DFT results

indium tribromide in C2/m, r2SCAN+rVV10 optimized structure | diffusion Monte Carlo | cohesive energy 2.67 eV atom⁻¹ [measured: cohesive energy = 2.59 eV per atom (heats of formation)]
bismuthyl iodate in Pca2_1, r2SCAN+rVV10 optimized structure | G₀W₀@r2SCAN | computed lowest direct bandgap 4.13 eV
fluorite-type strontium dichloride | BEEF-vdW (remark: without LO-TO splitting) | highest-frequency Γ mode without LO–TO splitting 171 1/cm
tetragonal uranium disilicide | MS2 | U spin moment 0.00 μB
A15 Nb3Ir | r2SCAN+D4 | total magnetic moment per atom 0.00 Bohr magnetons per atom
samarium(III) phosphate in P2_1/c | LDA | εs 10.9 [measured: static permittivity = 11.1 (ceramic, microwave frequency)]
CsCl-type HfRu | vdW-DF3-opt2 | cell parameter a 3.221 Å [measured: a = 3.225 Å (diffraction)]
Cr5B3 in I4/mcm | r2SCAN+rVV10 | Cr spin moment 0.00 μB
CsTmCdTe3 in Cmcm, r2SCAN+rVV10 optimized structure | r2SCAN0 (remark: 4f levels left out) | computed VBM–CBM gap 3.09 eV [measured: band gap = 2.01 eV (orthorhombic)]
hcp elemental ruthenium in P6_3/mmc | LDA | effective isotropic shear modulus μ 225 GPa | tensile modulus (isotropic) 561 GPa | ν (polycrystalline) 0.247 | elastic constant C11 661 GPa | elastic constant C12 219 GPa | elastic constant C13 206 GPa [measured: shear modulus = 172.6 GPa, Young's modulus = 411.88 GPa, Poisson's ratio = 0.25 (hcp, 298 K, annealed), C11 = 563 GPa (hcp, 300 K), C12 = 187.2 GPa, C13 = 168.2 GPa (hcp)]
B1 lithium chloride | revPBE | cell parameter a 5.246 Å [measured: a = 5.14 Å (298 K)]
CdCl2-type CoCl2 in R-3m | GGA-PBE (remark: of the electrons alone, at long wavelengths) | refractive index 2.34 | birefringence 1.03 [measured: refractive index = 1.51 (at 630 nm)]
Bi2Fe4O9 in Pbam | HSE06 (remark: in its own antiferromagnetic order) | total magnetic moment per atom 0.00 Bohr magnetons per atom
α-quartz germanium(IV) oxide | r2SCAN+D3 | computed lowest direct bandgap 4.29 eV [measured: band gap = 6.6 eV (hexagonal, quartz type)]
β-manganous sulfide in F-43m | OFR2 | Mn spin moment 3.87 μB [measured: ordered moment = 5 μB (β, for Mn, 4.7 K)]
rock-salt chromium(III) nitride | BEEF-vdW (remark: in the listed cell's axes, as a mean over any domains of the calculated Pmmn structure) | elastic constant C11 519 GPa | elastic constant C12 90.9 GPa | elastic constant C13 90.9 GPa | elastic constant C33 519 GPa | elastic constant C44 128 GPa | elastic constant C66 128 GPa [measured: CrN (Fm-3m): C11 = 540 GPa (film, X-ray diffraction strain analysis of a polycrystalline coating)]
Cs2Hg3I8 in Cm, r2SCAN+rVV10 optimized structure | G₀W₀@r2SCAN, plus r2SCAN's shift by spin-orbit coupling | computed lowest direct bandgap 3.04 eV
rock-salt holmium(III) nitride | HSEsol | E_form -1.98 eV atom⁻¹ [measured: formation enthalpy = -356 kJ/mol (rock salt)]
alpha′-digallium trisulfide in Cc | r2SCAN0 (remark: the highest polar mode's) | νTO(Γ) 421 1/cm [measured: Ga2S3 (γ, F-43m): zone-centre TO phonon = 9.45 THz (298 K, infrared reflectivity)]
wolframite nickel tungsten oxide, based on the r²SCAN + U crystal structure | LC-ωPBE | computed lowest direct bandgap 9.37 eV [measured: NiWO4 (P2/c): smallest direct gap = 3.0 eV (nanostructure, UV-Vis-NIR absorbance)]
Cu3Au-type HfRh3 | OFR2 | E_form -0.74 eV atom⁻¹
mercury(II) telluride in F-43m | r²SCAN | effective isotropic shear modulus μ 13.8 GPa | tensile modulus (isotropic) 37.1 GPa | ν (polycrystalline) 0.345 | elastic constant C11 50.2 GPa | elastic constant C12 34.9 GPa | elastic constant C13 34.9 GPa [measured: shear modulus = 14.7 GPa, Young's modulus = 39.4 GPa (290 K, Hill average from single-crystal stiffnesses), Poisson's ratio = 0.344 (isotropic average of measured elastic constants), C11 = 53.86 GPa (single crystal, 290 K, ultrasonic), C12 = 36.6 GPa (cubic)]
rhombohedral Bi2Te3 in R-3m | HSE06+D3 | effective isotropic shear modulus μ 26.3 GPa | tensile modulus (isotropic) 65.3 GPa | ν (polycrystalline) 0.242 | elastic constant C11 85.2 GPa | elastic constant C12 20.8 GPa | elastic constant C13 29.4 GPa [measured: shear modulus = 18 GPa (polycrystal, 300 K, resonant ultrasound), Young's modulus = 32 GPa, C11 = 68.5 GPa (280 K, ultrasound), C12 = 21.77 GPa (single crystal, 300 K), C13 = 27 GPa (280 K, ultrasound)]
tetragonal SrC2 in I4/mmm | RPBE | average volume per atom 20.1 Å^3/atom [measured: volume = 19.09 Å³/atom (diffraction)]